Simulation summary

Within r²SCAN+rVV10, a (101̄0)-oriented surface of LiNSn in No. 186 is found to have an E_vac − E_VBM of 4.00 eV.

GaSeSi in No. 166 was studied in hybrid DFT (HSE06), where its calculated minimum direct band gap equals 1.59 eV and its calculated E_g (with SOC) equals 1.57 eV.

Within DFT (r2SCAN), Si₃Y₄Zr in No. 162 is found to have a bulk modulus of 81 GPa.

beta-gallium monoselenide was studied in DD-r²SCANH with spin-orbit coupling, where its calculated electronic band gap equals 2.22 eV. In the lab, it shows a band gap of 2.0 eV.

Within a hydrogen-like model (on r²SCAN+rVV10's band mass), interstitial Ag in MgHg2CdS4 in I-42m (remark: a hydrogen-like estimate) is found to have a depth of the donor charge transition level from the CBM of 0.01 eV and a depth of the deepest CTL from the closest band edge of 0.01 eV.

Within DFT (r2SCAN), anti-Th3P4-type Sb₃Y₄ is found to have a bulk modulus of 68 GPa.

C₂Cr₂V in No. 63 was studied in a learned potential, on slabs that it relaxed and DFT didn't, where its ⟨γ⟩_Wulff (MLIP-relaxed slabs, not DFT-relaxed) equals 2.76 J/m², its Wulff area fraction of the main facet family from slabs relaxed with a machine-learning potential but not with DFT equals 46 %, its flatness of the Wulff polyhedron based on surface slabs relaxed only with a machine-learned force field equals 1.04, its elongation of the Wulff polyhedron based on surface slabs relaxed by a machine-learned force field instead of DFT equals 1.02 and its equilibrium morphology sphericity (slabs optimised by ML potential, not by DFT) equals 0.91.

Within hybrid DFT (HSE06), AsCa₃Sb in No. 59 is found to have a calculated minimum direct band gap of 1.24 eV and a calculated E_g (with SOC) of 1.19 eV.

Within DFT (r2SCAN), L12 PbPt₃ is found to have a modulus of rigidity (G) of 47 GPa and a Young's modulus of 130 GPa.

Within DFT (r2SCAN), a (1 0 0)-oriented surface of Sc (scandium) in No. 225 is found to have a WF of 2.83 eV. In experiments on Sc (phase not stated), the work function is 3.5 eV (polycrystal, preferred literature value).

Within r²SCAN+U, BiMo₇Nb₈O₃₂ in No. 69 is found to have a magnetic moment per atom of 0.06 μB per atom.

CRh₄ in No. 166 (without spin polarization) was studied in DFT (r2SCAN), where its mass density equals 11.29 g/cm3, its atomization energy per atom equals 5.58 eV/atom and its DOS at E_F equals 1.088 per eV per atom.

Within DFT (r2SCAN), O₅RbTl₃ in No. 62 is found to have a calculated electronic band gap of 0.47 eV.

A neutral O vacancy (VO) in Hf₂O₆Ti in No. 136 was studied in DFT (r2SCAN), where its vacancy-induced change in total magnetic moment equals 1.99 μB.

Within r²SCAN+rVV10, As₄Cd₂SiSn in No. 82 is found to have a mass density of 5.41 g/cm3, a formation energy ΔE_cp relative to the most competing phases of 2 meV per atom and an atomization energy per atom of 3.08 eV/atom.

CoFe₂Mn₆ in No. 11 was studied in DFT (r2SCAN), where its average vacancy-set energy equals 1.62 eV.

Within DFT (r2SCAN), MnCu4Sn in F-43m is found to have an elongation ratio of the Wulff shape of 1, an ECS flatness of 1, an average surface energy of the equilibrium crystal shape of 1.421 J/m², a formation energy at a particle size of 5 nm of 0.112 eV/atom and a Wulff crystal sphericity of 0.98.

Ag₂SiTe₄Zn in No. 82 was studied in r²SCAN+rVV10, where its E_surf of the energetically most favourable (001) termination equals 0.431 J/m².

Within DFT (r2SCAN), ErNd₃O₆ in No. 148 is found to have a heat of formation of -3.72 eV/atom.

A (1 1 1)-oriented surface of AgSbSnY in No. 129 was studied in DFT (r2SCAN), where its E_surf equals 0.72 J/m².

Within hybrid DFT (HSE06), LaSbO₄ (lanthanum orthoantimonate) in No. 15 is found to have a heat of formation of -2.38 eV/atom.

Within RPBE, a (1 1 1)-oriented surface of FeAl₃ (iron trialuminide) in No. 136 (remark: on (111), next to Al and Fe) is found to have a RPBE energy barrier for dissociative chemisorption of N₂(g) of 0.70 eV and a N₂ dissociation TS energy (RPBE) of 0.701 eV.

A (1 1 1)-oriented surface of BiCaPd₆ in No. 123 was studied in DFT (r2SCAN), where its WF equals 4.03 eV.

Within r²SCAN+rVV10, Co₃GeNb₂ in No. 194 is found to have a bulk modulus of 203 GPa.